Sn4TeS3Se4 (P3m1), isolated sheet, number of layers: 1 | r2SCAN+D3(BJ) | conduction band minimum below the vacuum level 5.2 eV
SiSn(11-20) surface (P3m1), 4.3 Å film with H-terminated surfaces | DFT-LDA | conduction band minimum below the vacuum level 3.2 eV
TaNbRu6 (P4/mmm), neutral Ru monovacancy (next to 4 Nb and 8 Ru), 32-atom supercell, referenced to the pure elements | DFT (PBEsol) | defect formation energy 2.6 eV
Ca2OsH6(1 1 1) surface (Fm-3m), 8.3-Å-thick slab | PBE0@PBE | calculated smallest valence-to-conduction band gap at the same k-point 4.590 eV
BiScSTe2 (R3m), isolated sheet, number of layers: 1 | DFT (PBEsol) (remark: doubtful) | ionization potential (IP) 5.8 eV
PbSiCS (R3m), isolated sheet, 2-layer-thick film | revPBE+D3(BJ)+SOC (remark: doubtful) | conduction band minimum below the vacuum level 3.7 eV
FeB-type HfSi(1 0 0) surface (Pnma), 10.3-Å-thick slab | RPBE | density of states within about 0.2 eV of the Fermi energy 0.464 states/eV per atom
Fe5Co2Pt2Ni (P4/mmm), Ag at the Fe position (next to 4 Fe, 4 Ni and 4 Pt), dopant: Ag, 20% | DFT (PBEsol) (remark: doubtful) | c lattice constant 16.86 Å
Ag2CuAl2, (001) thin film, thickness ≈ 9 Å, indexed as {110} in the underlying tetragonal cell | r2SCAN meta-GGA | work function 4.2 eV
hcp Ru (P63/mmc), (10-10) surface, 7.1 Å film | PW91 | work function 5.0 eV [lab value: work function = 4.6 eV (single crystal, (10-10) face, recommended from several methods)]
1T-SnSe2 (P-3m1), Sb at the Sn position, 1 out of 9 | PBE+D3(BJ) | lattice constant a 3.838 Å | c lattice constant 6.023 Å | avg. dopant–NN distance (6 neighbors) 2.768 Å | relative change in volume per atom 0.326 %
LiGaS2(10-10) surface (P-3m1), 12.2-Å-thick slab | PET-OMAD-S (machine-learned potential) | surface energy per unit area 0.5 J/m2
TiTa (Cmmm) | DFT (PBEsol) | density of states within about 0.2 eV of the Fermi energy 1.721 states/eV per atom | Fermi-surface average of vF 3.653 10⁵ m/s
dhcp Cu, neutral interstitial B atom, 36-atom supercell, referenced to the pure elements | rSCAN (remark: doubtful: it includes the strain energy of another functional's geometry) | defect formation energy 2.0 eV
BaCaRe2H18 (P-3m1) | DFT-LDA | CBM effective mass 1.59 m_0
HfSSe (P3m1), sheet, 2 layers | DFT-LDA | conduction band minimum below the vacuum level 5.4 eV
Na2CrO4 (Cmcm) | PBE0 | calculated electronic band gap 5.0 eV
HfZrN2 (P-6m2), (11-20) surface, 4.7 Å film | DFT (PBE) (remark: doubtful: it includes the strain energy of another functional's geometry) | surface energy per unit area 2.7 J/m2
WMo(0 0 1) surface (Imma), 9.0-Å-thick slab | r2SCAN meta-GGA | surface energy per unit area 3.3 J/m2
Al3GaAs3Sb (Pm) | r2SCAN meta-GGA | mean Al–neighbor distance (4 nearest neighbors) 2.513 Å | mean Ga–neighbor distance (4 nearest neighbors) 2.513 Å
BaS2 (C2/c), As at the S position, dopant: As, 6.25% | HSE06@PBE (remark: doubtful) | calculated widest DOS gap near the Fermi level EF 0.927 eV | total spin magnetic moment of the cell 1 μ_B [lab value: BaS2 (C2/c): band gap = 2.72 eV (nanostructure, diffuse reflectance)]
In4GaAs2Sb3(11-20) surface (R3m), 4.5-Å-thick slab | revPBE+D3(BJ) | conduction band minimum below the vacuum level 3.7 eV
gamma-GaSe | DFT (PBE) (remark: doubtful: it includes the strain energy of another functional's geometry) | ΔHf -0.6 eV/atom [lab value: GaSe (phase not stated): formation enthalpy = -146.4 kJ/mol (298 K)]
La3Si2 (P4/mbm) | r2SCAN+D3(BJ) | density of states within about 0.4 eV of the Fermi energy 0.910 states/eV per atom
CoPtAl2(1 1 0) surface (P4/mmm), 6.4-Å-thick slab | DFT (PBE) | work function 4.9 eV
rock-salt CdS (Fm-3m), (110) surface, 9.5 Å film | HSE06 hybrid DFT | ionization potential (IP) 5.4 eV [lab value: CdS (phase not stated): ionisation energy = 6.7 eV (single crystal, (110) face, 1x1 surface)]
GeP (C2/m) | PET-OMAD-S+D3(BJ) (machine-learned potential) | ΔHf 0.0 eV/atom [lab value: formation enthalpy = -21 kJ/mol (298.15 K)]
GaAl2P3(0 1 0) surface (Imm2), 11.6-Å-thick slab | DFT (PBEsol) | surface energy per unit area 1.0 J/m2
tetragonal Cu2S(0 0 1) surface, 5.2-Å-thick slab | DFT (PBEsol) | ionization potential (IP) 4.7 eV
Cs2Au2Br3Cl3(1 1 0) surface (Fmm2), 12.0-Å-thick slab | vdW-DF2 (remark: doubtful: it includes the strain energy of another functional's geometry) | surface energy per unit area 0.2 J/m2
LuAlO3(11-20) surface (R3c), 10.5-Å-thick slab | DFT (PBE) | ionization potential (IP) 6.3 eV
Ti2SiGe(0 1 0) surface (Cmmm), 6.5-Å-thick slab | DFT (PBEsol) | density of states within about 0.2 eV of the Fermi energy 0.680 states/eV per atom